formula; symmetry; case; functional; result; expt.
cesium tetrathioantimonate; Cmc2₁; gap: HSE06; the Bethe-Salpeter equation (on r2SCAN's bands, from HSE06's gap); optical gap (first bright exciton, based on the HSE06 fundamental gap) 2.53 eV; -
SrAgH3; Pm-3m; -; DFT-r2SCAN; total magnetic moment per atom 0.00 Bohr magnetons per atom; -
Be1 Na1 Sb1; P6₃/mmc; -; DD-RSH-CAM with spin-orbit coupling; calculated energy band gap 1.43 eV; -
ScNiZn; Pnma; -; DFT-PBE; ΔE vs. competing phases 14 meV atom⁻¹; -
Li3 Lu1 O3; R3̄c; -; DFT-r2SCAN; volume per atom 11.6 Å3/atom; -
Br2 Hf1 I1; Pm; -; HSEsol; calculated energy band gap 0.77 eV; -
Ca1 K4 O12 U3; Im3̄m; -; DFT-r2SCAN; "mass density 5.75 g/cc; ΔE vs. competing phases -19 meV atom⁻¹; atomisation energy per atom 5.86 eV atom⁻¹"; -
CsLiLu2Se4; R-3m; -; r2SCAN+rVV10; "mass density 6.42 g/cc; ΔE vs. competing phases 9 meV atom⁻¹; atomisation energy per atom 4.73 eV atom⁻¹"; -
K3Au3Sb2; R-3m; -; DFT-r2SCAN; "mass density 6.46 g/cc; atomisation energy per atom 2.79 eV atom⁻¹"; -
Mn1 Rh1 Si1; Pnma; -; DFT-r2SCAN; volume per atom 13.9 Å3/atom; -
P2Cl7; R3; -; r2SCAN+D4; "mass density 2.01 g/cc; ΔE vs. competing phases 32 meV atom⁻¹"; -
Co1 O2 Sr1; Cmcm; double counting: following, kelvin: 600; PBEsol+DMFT at 600 K, paramagnetic; "PM-phase electronic gap within DMFT 3.4 eV; largest long-lived local moment along one axis in paramagnetic DMFT 2.8 μB; largest DMFT instantaneous on-site magnetic moment (z component) 2.87 μB"; -
barium cerate; R3̄; -; DFT-r2SCAN; "shear modulus 31 GPa; Young's modulus of elasticity 84 GPa"; -
Cs1 Ga1 O2; Fd3̄m; -; DFT-r2SCAN; total magnetic moment per atom 0.00 Bohr magnetons per atom; -
B2 Fe4 Mn1 Si1; I4/mcm; -; DFT-r2SCAN; volume per atom 9.9 Å3/atom; -
Br3 Na1 V1; R3c; -; r2SCAN+U+rVV10; formation energy -1.38 eV atom⁻¹; -
SnF2; Fm-3m; -; r2SCANh; volume per atom 16.4 Å3/atom; SnF2 (P212121): volume = 18.11 Å³/atom (diffraction)
Al2 O6 W1; P3̄1m; -; DFT-r2SCAN; "shear modulus 185 GPa; Young's modulus of elasticity 452 GPa"; -
O8 Sb2 Sr3; R3̄m; -; DFT-r2SCAN; formation energy -2.31 eV atom⁻¹; -
As1 Be1 K1 Ni2; I4/mmm; -; r2SCAN+rVV10; formation energy -0.38 eV atom⁻¹; -
silver metavanadate; R3̄; -; DFT-r2SCAN; volume per atom 11.9 Å3/atom; AgVO3 (C2/c): volume = 14.08 Å³/atom (diffraction)
Ge4 Pt4 Sc3; Immm; -; DFT-r2SCAN; total magnetic moment per atom 0.00 Bohr magnetons per atom; -
Ge1 Nb1 Ru1; Ima2; -; DFT-r2SCAN; volume per atom 15.3 Å3/atom; -
FeO; P2/m; -; r2SCAN+U; "largest atomic magnetic moment 3.34 μB; magnetisation μ0M 0.00 T; min(E_non-FM) − EFM -62.5 meV per magnetic atom"; FeO (Fm-3m): ordered moment = 4.03 μB (for Fe, for the composition Fe₀.₉₉O, at 8 K, by neutron diffraction, on a powder)
Hf2Nb7B2C9; Cmmm; no spin; DFT-r2SCAN; "mass density 8.57 g/cc; atomisation energy per atom 7.56 eV atom⁻¹; electronic DOS g(EF) 0.24 per eV per atom"; -
Fe2 K1 O4; C2/m; -; r2SCAN+U; "mass density 3.70 g/cc; ΔE vs. competing phases 67 meV atom⁻¹"; -
Ba1 K2 O6 Os1; P2₁/c; -; DFT-PBE; calculated energy band gap 1.19 eV; -
Co1 Cs3 S3; Cmcm; -; DFT-r2SCAN; calculated smallest direct gap 1.30 eV; -
Ag3Mn2F7; Cm; start: HSE06; G0W0 from HSE06; "G₀W₀(HSE06) fundamental gap 4.02 eV; smallest same-spin direct gap from G0W0 on top of HSE06 4.20 eV; splitting between majority- and minority-spin conduction band edges in HSE06-based G0W0 0.00 eV; splitting between majority- and minority-spin valence band edges in HSE06-based G0W0 0.08 eV"; -
Al1 Cu5; P6̄2m; -; DFT-r2SCAN; "mass density 8.06 g/cc; ΔE vs. competing phases -4 meV atom⁻¹; atomisation energy per atom 3.98 eV atom⁻¹; electronic DOS g(EF) 0.27 per eV per atom"; -
As1 B2 Na1 O6; R3̄; compare: mixture; BEEF-vdW against the same mixture; BEEF-vdW energy relative to the mixture of competing phases 55 meV atom⁻¹; -
Cu3 K1 Te2; C2/m; -; DFT-PBE; formation energy -0.32 eV atom⁻¹; -